First-principles data

Calculations on Ir4NiSi2 in R-3m (+1.5% biaxial strain in the (0001) plane) with r²SCAN yield a strain normal to the (0001) plane of -1.175 %. With HSE06, we obtain for LaCu2P2 in I4/mmm a density of states within about 0.2 eV of the Fermi level of 0.276 states/eV per atom. With MACE-MPA-0 (machine-learned potential), we obtain for LaBiO2Se in P21/m a shear modulus (Hill average) of 20.81 GPa, a Young's modulus (Hill average) of 56.83 GPa, a Poisson's ratio (Hill average) of 0.366, a longitudinal speed of sound in a polycrystal of 3.718 km/s, a transverse speed of sound in a polycrystal of 1.711 km/s and an elastic Debye temperature of 206.6 K. With evGW@r2SCAN, we obtain for Cu2ZnI4 in I-42m a computed smallest direct gap of 3.472 eV. In experiments on Cu2ZnI4 (I-42m), the band gap is 3.1 eV (film, optical absorption). Calculations on Ca3AlGa2Si2TaO14 in C2 with BEEF-vdW yield a volume of 12.7 Å³ per atom. With BLYP, we obtain for Ca2AuAl7 in P4mm a volume of 21.9 Å³ per atom. With HSE06, we obtain for Ta2GeC in P63/mmc a density of states within about 0.2 eV of the Fermi level of 0.230 states/eV per atom, a shear modulus (Hill average) of 120.4 GPa, a Young's modulus (Hill average) of 307.0 GPa, an elastic constant C11 of 339.8 GPa, an elastic constant C12 of 160.3 GPa and an elastic constant C13 of 178.8 GPa. Calculations on zinc-blende MgSe in F-43m with PET-OMat-S (machine-learned potential) yield a mean lattice thermal conductivity at 300 K of 20.67 W/(m K) and a mean lattice thermal conductivity at 300 K with a single isotope of each element of 22.19 W/(m K). Calculations on ZrMn2Co2Cu in Imm2 with r²SCAN (remark: not the ground state; doubtful: it relaxed to a cell whose proportions differ from the given one's by over 8%) yield a formation energy of -0.08 eV per atom. Calculations on PtTe in R-3m ((0001) plane strained biaxially by -0.8%) with optB88-vdW yield a volume of 24.4 Å³ per atom. When unstrained PtTe (R-3m) is measured, the volume is 22.65 Å³/atom (diffraction). With PBEsol+D3, we obtain for COSe in R3m (remark: doubtful: it relaxed to a cell whose proportions differ from the given one's by over 8%; without LO-TO splitting) a highest zone-center phonon of 1959 cm⁻¹. Calculations on Y2Ga2Al3As7 in R3m with GGA-PBEsol yield a hole mass (harmonic mean over directions) of 0.252 m_e.